DFT results

- Ni2 Ta1 (I4/mmm), (110) surface plane, slab thickness = 4.5 Å: GGA-PBEsol (remark: doubtful: it includes the strain energy of another functional's geometry) E<sub>surf</sub> 2.61 J/m2
- kagome iron germanide: PET-OMat-S (machine-learned potential) mean atomic volume 14.4 Å³ per atom; vs experiment: FeGe (P213): volume 12.89 Å³/atom (diffraction)
- PdCu7 (Pmmm), neutral Cu vacancy (site 1 of 4), 32-atom cell: LDA average outward relaxation of the first-neighbor shell around the defect -0.031 Å, largest atomic shift in the host crystal 0.051 Å
- Zn2SeTe (P3m1), (11-20) surface, 6.3 Å film: PBE+D3(BJ) (remark: doubtful: it includes the strain energy of another functional's geometry) E<sub>surf</sub> 0.42 J/m2